Calculated properties

Formula, Symmetry, Case, experimental value, Functional, Remark, Result
CuMgO3, R-3, -, -, GGA-PBE, -, average volume per atom 10.1 Å³/atom
FeSi-type RhGe, -, -, RhGe (Pnma): volume = 15.01 Å³/atom (diffraction), MACE-MPA-0 (machine-learned potential), -, average volume per atom 15.0 Å³/atom
HfZrTi2N2, Cmmm, "(100) surface, 10.4 Å film", -, r²SCAN, -, workfunction 3.63 eV
ordered Si0.5Ge0.375Sn0.125, P3m1, "Si-site Sb (SbSi) (next to 4 Si), 1-in-16 replacement", -, GGA-PBE, -, ΔE_sub 0.59 eV
MgGeN2, P3m1, "(11-20) surface, 4.8 Å film", -, HSE06@PBE, -, CBM depth below vacuum 4.12 eV
Al3PAs2(11-20), P3m1, 7.9 Å slab, -, HSEsol, -, computed band gap 1.91 eV
ordered SnSe1.75S0.25, P3m1, -, -, r2SCAN+D3(BJ), -, volumetric mass density 5.660 g/cc; average distance from each atom to its closest neighbor 2.671 Å; lattice constant a 7.607 Å; c-axis length 6.203 Å; average distance from S to its 3 nearest neighbors 2.604 Å; average distance from Se to its 3 nearest neighbors 2.707 Å
AlN, -, "(10-10)-oriented film, ~8 Å thick, outermost Al replaced by Sc", -, GGA-PBE, -, ionisation energy 3.62 eV
CuZrTa, I4mm, "neutral Zr vacancy (VZr), 27-atom cell, μi = μi(pure element)", -, r²SCAN, -, energy of formation 2.10 eV
Al2RhLi(110), Fm-3m, 10.6 Å slab, -, GGA-PBE, -, N(E) within ~0.2 eV of EF 0.421 states/eV per atom
ordered ZnSe0.25S0.75, P-43m, -, -, SCAN, -, computed band gap 2.38 eV
AlCoPt(100), I4mm, 4.1 Å slab, -, LDA, -, workfunction 4.76 eV
α-PbF2(010), -, 7.7 Å slab, -, PBE+rVV10L, -, ionisation energy 6.58 eV
ordered AlP0.5As0.5(11-20), R3m, 6.0 Å slab, -, LDA, doubtful: it includes the strain energy of another functional's geometry, surface energy σ 1.05 J/m²
ordered Sc0.5In0.5N(010), Pmmn, 4.6 Å slab, -, r²SCAN, -, ionisation energy 4.17 eV
tetragonal TiPbO3, P4mm, -, -, r²SCAN, doubtful: it relaxed to a cell whose proportions differ from the given one's by over 8%, computed band gap 2.03 eV
zinc-blende CdS, F-43m, -, "a = 5.83 Å (cF8), density = 4.82 g/cm³ (cubic)", GGA-PBEsol, -, lattice constant a 5.833 Å; volumetric mass density 4.836 g/cc; average distance from each atom to its closest neighbor 2.526 Å; average distance from S to its 4 nearest neighbors 2.526 Å
MnLiF3, R-3, "Li-site Ni (NiLi), 1-in-8 replacement", -, PBEsol+U, -, net spin magnetisation per cell 1.074 μ_B; maximum atom-resolved spin moment 4.630 μ_B
InMo3Te3(0001), P6_3/m, 9.2 Å slab, -, HSEsol, -, CBM depth below vacuum 4.38 eV
rock-salt HfN, -, -, -, WC, -, N(E) within ~0.4 eV of EF 0.292 states/eV per atom
MoSiC2, P6_3mc, -, -, GGA-PBE, without LO-TO splitting, highest phonon wavenumber at q = 0 (without LO–TO splitting) 761 cm^-1
Fe7MnN2, P4/mmm, "neutral Fe-on-N antisite defect (FeN), 40-atom simulation cell", -, GGA-PBE, -, average outward breathing displacement of the defect's nearest neighbours 0.152 Å; largest displacement of a host atom 0.552 Å
rhombohedral Bi, R-3m, -, "a = 4.546, c = 11.862 Å (rhombohedral layered (hexagonal setting), single crystal, 300 K, X-ray diffraction), density = 9.8 g/cm³ (A7, 293 K)", GGA-PBE, -, lattice constant a 4.586 Å; c-axis length 12.14 Å; volumetric mass density 9.417 g/cc; average distance from each atom to its closest neighbor 3.108 Å; shortest interatomic distance d_min 3.108 Å
Ta2NbGe6, C222, -, -, GGA-PBE, -, average volume per atom 16.4 Å³/atom